First-principles data

According to PBEsol, L12 NbZn3 (space group Pm-3m) has an electronic density of states near the Fermi level (within about 0.2 eV) of 0.340 states/eV per atom, a Fermi velocity averaged over the Fermi surface of 5.580 10⁵ m/s, a GH of 81.27 GPa, a VRH Young's modulus of 204.3 GPa, an elastic constant C11 of 218.6 GPa and an elastic constant C12 of 101.0 GPa.
According to PET-OMat-S (machine-learned potential), cubic CuMnSb (space group F-43m) (remark: not the ground state; without LO-TO splitting) has a top zone-centre optical mode of 188 cm⁻¹.
At the PET-MAD-S 1.6 (machine-learned potential) level, Sb2S2Te (space group I4/mmm) shows an E_f of -0.03 eV atom⁻¹.
At the LDA level, tetragonal MoNi (space group P4/mmm) ((001) biaxial strain, ε = +0.8%) (remark: without LO-TO splitting) shows a top zone-centre optical mode of 246 cm⁻¹.
Measurements on BP (F-43m) find a smallest direct gap of 4.25 eV (film, photo- and electroreflectance). At the r2SCAN level, zinc-blende BP (space group F-43m) shows a calculated lowest direct bandgap of 3.606 eV.
According to PBEsol, orthorhombic ordered Na0.5Li0.5TaO3 (space group Cmmm) has a conduction-band effective mass of 0.42 mₑ.
At the PBEsol level, a 2D sheet of SnPbSSe shows an average nearest-neighbour interatomic distance of 2.665 Å, a thickness excluding van der Waals radii of 2.756 Å, an a-axis length of 4.197 Å and a ⟨dNN⟩ (Pb site, 3-fold coordination) of 2.900 Å.
At the PET-OMAD-S (machine-learned potential) level, monoclinic HfSnSi2O8 (space group P2) (+2% equibiaxial strain in (010), other strain components zero) shows a strain energy of 10.58 meV per atom and a ⟨σ∥⟩ (tension positive) of 7.457 GPa.